CsBiO2 (space group C2/c, No. 15), lead incorporated on the bismuth sublattice, 1 in 8
functional: PBEsol0
remark: doubtful
computed widest gap near the Fermi level: 2.000 eV

CdZn2STe2 (space group C222, No. 21), neutral interstitial copper atom, 24-atom cell
functional: r2SCAN
computed widest gap near the Fermi level: 0.329 eV
computed gap between filled and empty levels: 0.000 eV

Rb2KTeH (space group P4/mmm), As substituting for Te, 1 in 8
functional: HISS
remark: doubtful
computed widest gap near the Fermi level: 1.565 eV

ordered Cd0.4Zn0.6S0.6Se0.4 (space group Cm, No. 8)
functional: PBEsol
computed widest gap near the Fermi level: 0.646 eV
computed gap between filled and empty levels: 0.646 eV

InSb5Te9 (space group P3m1, No. 156), neutral vacancy on the tellurium sublattice (site 5 of 9), 45-atom cell
functional: PBEsol0
computed widest gap near the Fermi level: 0.659 eV
computed gap between filled and empty levels: 0.659 eV

Ag3PS4 (silver orthothiophosphate) (space group Pmn21, No. 31), tellurium incorporated on the sulfur sublattice (site 2 of 3), 1 in 16
functional: HSE06
computed widest gap near the Fermi level: 1.853 eV
computed gap between filled and empty levels: 1.853 eV
lab value: undoped Ag3PS4 (Pmn21): band gap = 2.43 eV (powder, diffuse reflectance)

rhombohedral indium(II) selenide, niobium incorporated on the selenium sublattice (site 1 of 2), 1 in 14
functional: HSE06+D3(BJ)
remark: doubtful
computed widest gap near the Fermi level: 0.766 eV
computed gap between filled and empty levels: 0.766 eV
lab value: undoped InSe (γ, R3m): band gap = 1.25 eV (single crystal, 298 K, PL peak energy, exfoliated multilayer flake about 20 nm thick, photoluminescence)

CaWO4 (calcium wolframate) (space group I41/a, No. 88), bismuth incorporated on the calcium sublattice, 1 in 8
functional: r2SCAN+rVV10
computed widest gap near the Fermi level: 3.830 eV
computed gap between filled and empty levels: 0.000 eV

ordered MgS0.5Te0.5 (space group I-42d, No. 122), neutral interstitial sulfur, 32-atom cell
functional: DSH
computed widest gap near the Fermi level: 3.519 eV
computed gap between filled and empty levels: 3.519 eV

SnZrCl6 (space group R-3, No. 148)
functional: TPSSh
computed widest gap near the Fermi level: 3.001 eV
computed gap between filled and empty levels: 3.001 eV

Ga3Al3P4As2 (space group P-4m2, No. 115), tin incorporated on the gallium sublattice (next to 4 As), 1 in 12
functional: PBEsol
computed widest gap near the Fermi level: 1.060 eV
computed gap between filled and empty levels: 0.000 eV

H3SBr (space group R3m, No. 160)
functional: HSE06+D3(BJ)
computed widest gap near the Fermi level: 5.598 eV
computed gap between filled and empty levels: 5.598 eV

ZrPd2O6 (space group P-31m)
functional: DD-r2SCANH
computed widest gap near the Fermi level: 2.524 eV
computed gap between filled and empty levels: 2.524 eV

Cd2HgSe2Te (space group Cm)
functional: r2SCAN
computed widest gap near the Fermi level: 0.359 eV
computed gap between filled and empty levels: 0.359 eV

Mg6CdZnO8 (space group C2/m), N substituting for O (site 3 of 4), 12.5% N
functional: HSE06
remark: doubtful: the cell isn't fully relaxed
computed widest gap near the Fermi level: 2.608 eV
computed gap between filled and empty levels: 0.000 eV
net spin moment of the cell: 0.500 μB
largest spin moment on one atom: 0.311 μB

chalcopyrite magnesium silicon diphosphide, nickel incorporated on the magnesium sublattice, 1 in 8
functional: DD-r2SCANH
computed widest gap near the Fermi level: 1.185 eV
computed gap between filled and empty levels: 1.185 eV
lab value: undoped MgSiP2 (chalcopyrite, I-42d): band gap = 2.34 eV (UV-vis-NIR transmittance)

CsPS3 (space group Immm, No. 71), neutral vacancy on the sulfur sublattice (4-fold site), 40-atom cell
functional: HISS
computed widest gap near the Fermi level: 3.490 eV
computed gap between filled and empty levels: 3.490 eV

Ag2CdSnS2Se2 (space group C2, No. 5), iodine incorporated on the selenium sublattice, 1 in 8
functional: EV93
computed widest gap near the Fermi level: 0.376 eV
computed gap between filled and empty levels: 0.000 eV

RbNa2AcI6 (space group R3, No. 146)
functional: HSE06
computed widest gap near the Fermi level: 4.918 eV
computed gap between filled and empty levels: 4.918 eV

stannite CZGeS (space group I-42m, No. 121), vanadium incorporated on the germanium sublattice, 1 in 4
functional: r2SCAN
computed widest gap near the Fermi level: 0.407 eV
computed gap between filled and empty levels: 0.215 eV
lab value: undoped Cu2ZnGeS4 (stannite, I-42m): band gap = 2.25 eV (300 K, direct)

BaO6Cl2 (space group Fdd2)
functional: B3PW91
computed widest gap near the Fermi level: 7.606 eV
computed gap between filled and empty levels: 7.606 eV

ordered In0.25Al0.75P0.75As0.25 (space group Cm, No. 8), neutral vacancy on the indium sublattice, 48-atom cell
functional: r2SCAN
computed widest gap near the Fermi level: 1.118 eV
computed gap between filled and empty levels: 0.195 eV

Cd5Zn3Se8 (space group P3m1)
functional: PBEsol
computed widest gap near the Fermi level: 0.597 eV
computed gap between filled and empty levels: 0.597 eV

NaCdVO4 (space group Cmcm, No. 63)
functional: r2SCAN+rVV10
computed widest gap near the Fermi level: 3.635 eV
computed gap between filled and empty levels: 3.635 eV